## CuKO2Rb4Se (space group P4/mmm)
DFT-r2SCAN results
remark: without LO-TO splitting
highest zone-center phonon: 633 cm⁻¹

## scandium gallium aluminum nitride Sc2GaAlN4 (space group P3m1)
PET-OMAD-S (machine-learned potential) results
remark: without LO-TO splitting
highest zone-center phonon: 732 cm⁻¹

## hexagonal Sb2Te, (10-10) biaxial strain, ε = -0.75%
r²SCAN+D3(BJ) results
remark: without LO-TO splitting
highest zone-center phonon: 176 cm⁻¹
expt.: Sb2Te (P-3m1): highest zone-centre phonon = 162 cm⁻¹ (film, Raman at room temperature)

## intermetallic TaPd2Zn (space group P4/mmm)
HISS results
remark: without LO-TO splitting
highest zone-center phonon: 206 cm⁻¹

## SnGeSiO6 (space group P312), -4.5% biaxial strain in the (0001) plane, other dimensions held
rigid-ion Morse (force field) results
remark: without LO-TO splitting
highest zone-center phonon: 1007 cm⁻¹

## NbAu5 (space group Cmmm), -1.6% uniaxial strain along [001]
DFT-PBEsol results
remark: without LO-TO splitting
highest zone-center phonon: 172 cm⁻¹

## potassium calcium zirconium sulfide K2CaZrS4 (space group P2/m)
DFT-r2SCAN results
remark: without LO-TO splitting
highest zone-center phonon: 309 cm⁻¹

## AgCNO (space group Cmcm), (100) biaxial strain, ε = -1%
rVV10 results
remark: without LO-TO splitting
highest zone-center phonon: 2092 cm⁻¹